DFT results

## ordered In$_{0.5}$Al$_{0.5}$P [No. 122]
DD-RSH-CAM with spin-orbit coupling results
calculated energy gap: 2.43 eV
measured: In0.5Al0.5P (zincblende random alloy, F-43m): smallest direct gap = 2.6 eV (film, low-temperature optical absorption)

## Nowotny–Juza ZnLiP
DD-r2SCANH with spin-orbit coupling results
calculated energy gap: 2.08 eV
measured: band gap = 2.04 eV (half-Heusler)

## NaAg5Si3O9 [P21/c]
r2SCAN meta-GGA results
calculated energy gap: 1.57 eV

## Ca6Mg(CO3)7 [R-3]
DD-r2SCANH results
calculated energy gap: 9.71 eV

## orthorhombic Sr₃AgHBrF₃ [Pmmn]
TASK results
calculated energy gap: 0.11 eV

## CH$_2$O$_2$F$_2$·HF [No. 4]
HSE06 hybrid DFT results
calculated energy gap: 9.34 eV

## Al$_2$Ga$_2$Au$_3$CuTe$_8$ [No. 3]
r2SCAN meta-GGA results
calculated energy gap: 0.45 eV

## BeGaBO4 [I-4]
HSE06 hybrid DFT results
calculated energy gap: 6.02 eV

## CsSi$_3$As$_3$ [No. 31]
HSE06 hybrid DFT results
calculated energy gap: 1.30 eV

## SnZn$_2$P$_2$Te [No. 119]
HSE06 hybrid DFT results
calculated energy gap: 1.32 eV

## MgBi$_2$O$_6$ [No. 150]
HSE06 hybrid DFT results
calculated energy gap: 1.75 eV
measured: MgBi2O6 (P42/mnm): optical gap = 1.8 eV (at an unstated temperature, on a degenerate n-type polycrystal)

## TiSi$_3$C$_4$ [No. 156]
HSE06 hybrid DFT results
calculated energy gap: 1.73 eV

## NaPd3Tl5 [C2/m], no spin
r2SCAN meta-GGA results
calculated energy gap: 0.00 eV

## SrBa$_2$C$_4$N$_2$ [No. 14]
HSE06 hybrid DFT results
calculated energy gap: 2.98 eV

## TlGeS [P-3m1], start: r²SCAN
GW (G0W0@r2SCAN) results
calculated energy gap: 0.68 eV

## MgSi12C12 [P-6m2]
r2SCAN meta-GGA results
calculated energy gap: 1.04 eV